Calculated properties

Formula  Symmetry  System  Method  Remark  Result  measured
TiO2-II  Pbcn  (100) surface, 4.5 Å film  DFT (r2SCAN)  -  ionisation energy 8.22 eV  TiO2 (anatase, I41/amd): ionisation energy 7.3 eV (valence band maximum relative to vacuum)
dinickel boride(101) slab  No. 140  8.0 Å thick layer  vdW-DF-cx  -  E<sub>vac</sub> − E<sub>F</sub> 5.02 eV  -
silver indium disulfide  No. 12  -  DFT-PBEsol  -  cell volume per atom 19.2 Å3/atom  AgInS2 (R-3m): volume 19.76 Å³/atom (diffraction)
GeSe<sub>2</sub>Sn  No. 26  -  rev-vdW-DF2  -  E<sub>f</sub> -0.36 eV atom⁻¹  -
ilmenite-type ZnTiO3  R-3  (0001) surface, 13.8 Å film  PBE+U  -  electron affinity 2.66 eV  -
rock-salt tantalum(IV) carbide(110) slab  No. 225  15.7 Å thick layer  DFT (LDA)  doubtful: it includes the strain energy of another functional's geometry  specific surface energy 3.90 J/m²  TaC (phase not stated): mean surface energy 1.29 J/m² (1373 K)
stannic sulfide  -  S<sub>Sn</sub><sup>×</sup> defect in a sheet, Sn-rich environment, 36 atoms per supercell  DFT-PBEsol  -  formation energy E<sub>f</sub> 3.35 eV  -
Al<sub>3</sub>AsGaIn<sub>2</sub>Sb<sub>5</sub>  No. 8  -  HSE06@PBE  -  theoretical VBM–CBM gap 0.83 eV  -
C<sub>2</sub>NbSi  No. 160  -  DFT-PBE  -  density of states N(E) averaged over approximately E<sub>F</sub> ± 0.2 eV 0.462 states/eV per atom; mean Fermi velocity ⟨v<sub>F</sub>⟩ 3.383 10⁵ m/s  -
4H-SiC  P63mc  (10-10) surface, 10.7 Å film, hydrogen-capped  DFT-PBEsol  -  E<sub>surf</sub> with the bulk solid and H<sub>2</sub> molecules as reference states -0.017 J/m²  -
Al<sub>2</sub>AsCaIn  No. 156  Zn<sub>Al</sub> defect (4-fold site), 1 in every 12 substituted  DFT-PBE  -  density of states N(E) averaged over approximately E<sub>F</sub> ± 0.4 eV 0.366 states/eV per atom  -
YScInN3  P3m1  neutral In vacancy (site 2 of 2), 36-atom cell  r2SCAN+rVV10  doubtful: the moment doesn't fit the electron count, so bands are partly filled on this k-mesh  net μ<sub>spin</sub> per cell 1.94 μB; maximum local spin moment 0.371 μB  -
c-boron monophosphide(110) slab  -  12.8 Å thick layer  DFT (LDA)  -  specific surface energy 2.41 J/m²  -
CdS<sub>3</sub>Zn<sub>2</sub>(100) slab  No. 119  3.9 Å thick layer  MACE-MPA-0 (machine-learned potential)  -  specific surface energy 0.29 J/m²  -
Pd4S  P-421c  (100) surface, 7.7 Å film  PBE+rVV10L  -  theoretical VBM–CBM gap 0.00 eV  -
MgZn4Te5  R3m  -  PET-OMAD-S (machine-learned potential)  -  E<sub>f</sub> -0.48 eV atom⁻¹  -
Ruddlesden–Popper O<sub>7</sub>Sr<sub>3</sub>Ti<sub>2</sub>  No. 139  Y<sub>Sr</sub> defect (12-fold site), 1 in every 6 substituted  DFT-PBEsol  doubtful: it includes the strain energy of another functional's geometry  substitution energy 0.21 eV  -
double perovskite strontium aluminum tantalate  No. 225  Va<sub>Sr</sub><sup>×</sup> defect, 40-atom supercell, referenced to the pure elements  LAK  doubtful: it includes the strain energy of another functional's geometry  formation energy E<sub>f</sub> 9.20 eV  -
AuLi<sub>3</sub>  No. 225  Pt<sub>Au</sub> defect, 1 in every 8 substituted  DFT-PBE  -  substitution energy -0.02 eV  -
As<sub>5</sub>GaIn<sub>5</sub>Sb  No. 8  -  SevenNet-l3i5+D3(BJ) (machine-learned potential)  -  E<sub>f</sub> -0.16 eV atom⁻¹  -
GeN<sub>4</sub>Si<sub>2</sub>  No. 74  Va<sub>Si</sub><sup>×</sup> defect (4-fold site), 56-atom simulation cell  DFT-PBE  doubtful: the moment doesn't fit the electron count, so bands are partly filled on this k-mesh  net μ<sub>spin</sub> per cell 3.634 μB; maximum local spin moment 0.419 μB  -
FeLiP  No. 129  -  SCAN  -  density of states N(E) averaged over approximately E<sub>F</sub> ± 0.4 eV 0.550 states/eV per atom  -
C<sub>3</sub>NbTaTi  No. 107  -  MACE-MPA-0 (machine-learned potential)  -  cell volume per atom 10.9 Å3/atom  -
magnesium metagermanate  -  slab model of the (100) surface, ~11 Å thick, indexed on the ordered crystal's axes, outermost O replaced by Se  DFT-PBEsol  -  avg. NN distance r<sub>NN</sub> 1.976 Å; vertical distance between the top and bottom atoms 11.71 Å; distance from a substituent to the closest unsubstituted atom of the slab 2.472 Å  -
S<sub>7</sub>SeW<sub>4</sub>  No. 6  Va<sub>S</sub><sup>×</sup> defect (site 1 of 7), 24-atom simulation cell  PBE+D3(BJ)  -  mean radial displacement of the defect's first coordination shell (positive outward) -0.042 Å; maximum host-atom displacement Δr<sub>max</sub> 0.049 Å  -
WMoSi4  Imma  (110) surface, 5.9 Å film  DFT-PBEsol  -  avg. NN distance r<sub>NN</sub> 2.425 Å; film thickness (nucleus to nucleus) 5.346 Å; min. internuclear distance 2.335 Å  -
Janus PtSSe  P3m1  -  DFT-PBE  doubtful  density of states N(E) averaged over approximately E<sub>F</sub> ± 0.2 eV 0.146 states/eV per atom  -
In2Ga2AlP5  Cm  -  DFT-PBEsol  -  theoretical widest gap in the density of states around E<sub>F</sub> 1.358 eV; theoretical highest occupied to lowest unoccupied eigenvalue gap 1.358 eV  -
AuAl  Pnma  (001) surface, 12.5 Å film  WC  doubtful: it includes the strain energy of another functional's geometry  specific surface energy 1.51 J/m²  -
Cu<sub>2</sub>Na<sub>2</sub>O<sub>6</sub>Te  No. 12  P<sub>O</sub> defect (4-fold site), 1 in every 24 substituted  DFT (r2SCAN)  -  net μ<sub>spin</sub> per cell 1 μB; maximum local spin moment 0.650 μB  -
InLaPd<sub>2</sub>  No. 194  -  DFT-PBE  -  density of states N(E) averaged over approximately E<sub>F</sub> ± 0.4 eV 0.528 states/eV per atom  -
dimolybdenum nitride  No. 166  -  rVV10  doubtful: it includes the strain energy of another functional's geometry  E<sub>f</sub> -0.23 eV atom⁻¹  Mo2N (phase not stated): formation enthalpy -19.5 kcal/mol (298.15 K, combustion calorimetry)